Computed values

At the rVV10 level, monoclinic In4(P2S6)3 in P2_1/c shows a ΔE_f of -0.38 eV atom⁻¹.
At the optB88-vdW level, paraguanajuatite (Bi2Se3) shows a theoretical energy band gap of 0.24 eV. As measured, it has a band gap of 0.27 eV (tetradymite, 298 K).
According to DFT-PBEsol, SrGe2 in P-3m1 has a cell volume per atom of 24.7 Å^3/atom. In the lab, SrGe2 (P-3m1) shows a volume of 25.11 Å³/atom (diffraction).
At the DFT-PBE level, cubic CuF in F-43m shows a ΔE_f of -0.77 eV atom⁻¹.
According to r²SCAN+rVV10, rhombohedral K2Mg(CO3)2 in R-3m has a lattice parameter a of 5.142 angstrom and a lattice constant c of 16.901 angstrom. As measured, it has a = 5.154, c = 17.288 Å (single crystal, synchrotron single-crystal XRD).
At the vdW-DF2 level, tetragonal LiOH in P4/nmm shows a cell volume per atom of 9.4 Å^3/atom. Measurements on it find a volume of 9.08 Å³/atom (diffraction).
At the r²SCAN+U, Reuss's bound, as under hydrostatic pressure level, triclinic CuWO4 shows a bulk modulus K of 98 GPa. Experimentally, CuWO4 (P-1) has a bulk modulus of 139 GPa (triclinic cuproscheelite, high-pressure powder x-ray diffraction).
At the PET-MAD (a learned potential that was trained on r²SCAN), at its own relaxed structure and not DFT's level, tetragonal Cu2Sb in P4/nmm shows a ΔE_f of 0.04 eV atom⁻¹. In the lab, Cu2Sb (P4/nmm) shows a formation enthalpy of -12.6 kJ/mol (γ).